{"formula": "rutile SnO2", "sg": "P4_2/mnm, tetragonal", "lab value": "band gap = 3.64 eV", "xc": "DFT-PBE", "calculated maximum bandgap in the neighbourhood of the Fermi energy [eV]": 0.627, "calculated HOMO-LUMO energy gap ΔE_HL [eV]": 0.627}
{"formula": "SnGeSi2O8", "sg": "Cmm2", "xc": "r2SCAN0", "calculated maximum bandgap in the neighbourhood of the Fermi energy [eV]": 5.288, "calculated HOMO-LUMO energy gap ΔE_HL [eV]": 5.288}
{"formula": "cubic perovskite SrTiO3", "case": "point defect Y_Sr, 1 out of 8", "lab value": "undoped SrTiO3 (cubic perovskite, Pm-3m): band gap = 3.3 eV (indirect, approximate)", "xc": "DFT-r2SCAN", "calculated maximum bandgap in the neighbourhood of the Fermi energy [eV]": 2.478, "calculated HOMO-LUMO energy gap ΔE_HL [eV]": 0.000}
{"formula": "V2Cl3Br3", "case": "S substituting for Cl in a sheet, 8.33% S", "xc": "DFT-HSE06", "remark": "doubtful: the cells may differ in a second way, such as a distortion that only some of them made, so their differences needn't come from the stated change", "calculated maximum bandgap in the neighbourhood of the Fermi energy [eV]": 2.131, "calculated HOMO-LUMO energy gap ΔE_HL [eV]": 2.131}
{"formula": "InAlPAs", "sg": "Pmm2", "case": "Si substituting for P, 1 in 8", "xc": "DFT-PBEsol", "calculated maximum bandgap in the neighbourhood of the Fermi energy [eV]": 0.972, "calculated HOMO-LUMO energy gap ΔE_HL [eV]": 0.000}
{"formula": "Ga2AlAs3", "sg": "P3m1, trigonal", "case": "point defect Bi_As (next to 4 Ga), 1 out of 12", "xc": "HSE06@PBE", "calculated maximum bandgap in the neighbourhood of the Fermi energy [eV]": 0.752, "calculated HOMO-LUMO energy gap ΔE_HL [eV]": 0.752}
{"formula": "beta-Si3N4", "sg": "P6_3/m, hexagonal", "case": "point defect C_N (site 1 of 2), 1 out of 24", "lab value": "undoped Si3N4 (amorphous): band gap = 5.0 eV (298 K)", "xc": "BLYP+D3(BJ)", "calculated maximum bandgap in the neighbourhood of the Fermi energy [eV]": 2.897, "calculated HOMO-LUMO energy gap ΔE_HL [eV]": 0.854}
{"formula": "GeSi9", "sg": "R3m, rhombohedral", "case": "point defect Bi_Ge, 1 out of 4", "xc": "GFN1-xTB (tight binding)", "calculated maximum bandgap in the neighbourhood of the Fermi energy [eV]": 0.301, "calculated HOMO-LUMO energy gap ΔE_HL [eV]": 0.000}
{"formula": "NaLaOSe", "sg": "R3m, rhombohedral", "case": "point defect As_Se, 1 out of 13", "xc": "r2SCANh", "calculated maximum bandgap in the neighbourhood of the Fermi energy [eV]": 1.520, "calculated HOMO-LUMO energy gap ΔE_HL [eV]": 1.003, "total spin magnetic moment of the cell [μ_B]": 1, "maximum site-projected spin moment [μ_B]": 0.339}
{"formula": "Ba2ZrTiO6", "sg": "P4mm", "case": "N substituting for O (next to 2 Zr), 1 in 24", "lab value": "undoped Ba2ZrTiO6 (alloy, Pm-3m): band gap = 3.3 eV (diffuse reflectance)", "xc": "DFT-PBE", "calculated maximum bandgap in the neighbourhood of the Fermi energy [eV]": 1.938, "calculated HOMO-LUMO energy gap ΔE_HL [eV]": 0.000}
{"formula": "HfSeS", "sg": "Cm, monoclinic", "case": "point defect Sb_Se (site 1 of 2), x_Sb = 11.1%", "xc": "PBE0", "remark": "doubtful: differences from other cells or methods may come from unequal k-meshes, smearings or other settings", "calculated maximum bandgap in the neighbourhood of the Fermi energy [eV]": 0.706}
{"formula": "Cs2AgAlCl6", "sg": "Fm-3m", "xc": "B3LYP", "calculated maximum bandgap in the neighbourhood of the Fermi energy [eV]": 4.079, "calculated HOMO-LUMO energy gap ΔE_HL [eV]": 4.079}
{"formula": "ScGaAlN3", "sg": "P3m1, trigonal", "case": "neutral point defect Ga_Sc, periodic cell with 24 atoms", "xc": "r2SCAN+rVV10", "calculated maximum bandgap in the neighbourhood of the Fermi energy [eV]": 1.643, "calculated HOMO-LUMO energy gap ΔE_HL [eV]": 1.643}
{"formula": "zinc-blende ZnS", "sg": "F-43m, cubic", "case": "neutral point defect V_Zn, periodic cell with 32 atoms", "lab value": "undoped ZnS (zinc blende, F-43m): band gap = 3.7 eV", "xc": "DFT-r2SCAN", "remark": "doubtful: the moment doesn't fit the electron count, so bands are partly filled on this k-mesh", "calculated maximum bandgap in the neighbourhood of the Fermi energy [eV]": 2.685, "calculated HOMO-LUMO energy gap ΔE_HL [eV]": 0.000}
{"formula": "Ge3Si3N8", "sg": "R3", "xc": "DFT (LDA)", "calculated maximum bandgap in the neighbourhood of the Fermi energy [eV]": 3.132, "calculated HOMO-LUMO energy gap ΔE_HL [eV]": 3.132}
{"formula": "SiO2", "sg": "P1, triclinic", "lab value": "SiO2 (quartz, P3121): band gap = 9.0 eV (approximate)", "xc": "DFT-PBEsol", "calculated maximum bandgap in the neighbourhood of the Fermi energy [eV]": 5.692, "calculated HOMO-LUMO energy gap ΔE_HL [eV]": 5.692}
{"formula": "Si3Ge", "sg": "P-4m2, tetragonal", "case": "point defect Bi_Si (next to 2 Ge and 2 Si), 1 out of 24", "xc": "DFT-PBE", "calculated maximum bandgap in the neighbourhood of the Fermi energy [eV]": 0.340, "calculated HOMO-LUMO energy gap ΔE_HL [eV]": 0.000}
{"formula": "GeSi2N4", "sg": "Cc, monoclinic", "xc": "DFT-HSE06", "calculated maximum bandgap in the neighbourhood of the Fermi energy [eV]": 4.775, "calculated HOMO-LUMO energy gap ΔE_HL [eV]": 4.775}
{"formula": "w-BN", "case": "point defect S_N, 1 out of 18", "lab value": "undoped BN (hexagonal, P63/mmc): band gap = 5.9 eV (direct)", "xc": "DFT (LDA)", "calculated maximum bandgap in the neighbourhood of the Fermi energy [eV]": 4.103, "calculated HOMO-LUMO energy gap ΔE_HL [eV]": 0.000}
{"formula": "tetragonal perovskite PbTiO3", "case": "neutral point defect V_Pb, periodic cell with 30 atoms", "xc": "DFT-PBE", "calculated maximum bandgap in the neighbourhood of the Fermi energy [eV]": 0.965, "calculated HOMO-LUMO energy gap ΔE_HL [eV]": 0.652}
{"formula": "NaYS2", "sg": "R-3m", "case": "neutral Y vacancy, 28-atom cell", "lab value": "NaYS2 (R-3m): band gap = 4.01 eV (doped, band edge in photoluminescence excitation)", "xc": "DFT-r2SCAN", "calculated maximum bandgap in the neighbourhood of the Fermi energy [eV]": 2.616, "calculated HOMO-LUMO energy gap ΔE_HL [eV]": 0.000}
{"formula": "GaAlN2", "sg": "Cm, monoclinic", "case": "point defect Cd_Al (site 2 of 3), 1 out of 9", "xc": "DFT-r2SCAN", "calculated maximum bandgap in the neighbourhood of the Fermi energy [eV]": 2.691, "calculated HOMO-LUMO energy gap ΔE_HL [eV]": 0.000}
{"formula": "Ga2AlSb3", "sg": "Pm, monoclinic", "xc": "WC", "calculated maximum bandgap in the neighbourhood of the Fermi energy [eV]": 0.315, "calculated HOMO-LUMO energy gap ΔE_HL [eV]": 0.315}
{"formula": "GeSi5N8", "sg": "Pm, monoclinic", "xc": "AM05", "calculated maximum bandgap in the neighbourhood of the Fermi energy [eV]": 3.928, "calculated HOMO-LUMO energy gap ΔE_HL [eV]": 3.928}